DFT results

| Crystal | Space group | System | Theory | Remark | Calculated band gap [eV] | experiment |
|---|---|---|---|---|---|---|
| In₄Sr₃Ge₂(010) surface | C2/m, monoclinic | thickness t = 9.2 Å | DFT (PBEsol) | - | 0.00 | - |
| Na₂FrSbS₄(100) surface | I-42m, tetragonal | thickness t = 7.3 Å | DFT (PBEsol) | - | 2.27 | - |
| TeO2 | Fdd2 | - | r2SCAN+D4 | - | 3.55 | TeO2 (P41212): band gap 3.58 eV (powder, 295 K, diffuse reflectance) |
| brookite TiO₂ | - | - | WC | - | 2.28 | band gap 3.2 eV (brookite, approximate) |
| CuMnGaSeS2 | P1 | - | hybrid DFT (HSE06) | not the ground state | 1.61 | - |
| WTa₂Ge₆(001) surface | C222, orthorhombic | thickness t = 6.7 Å | hybrid DFT (HSE06) | - | 0.00 | - |
| Al₃Ga₂IrSc₃(10-10) surface | P-62m, hexagonal | thickness t = 17.2 Å | hybrid DFT (HSE06) | - | 0.00 | - |
| Na2TiNi2S4 | C2/m | (010) surface, 3.5 Å film | DFT (PBEsol) | doubtful: the gap is so narrow that the bands may be crossed or inverted | 0.12 | - |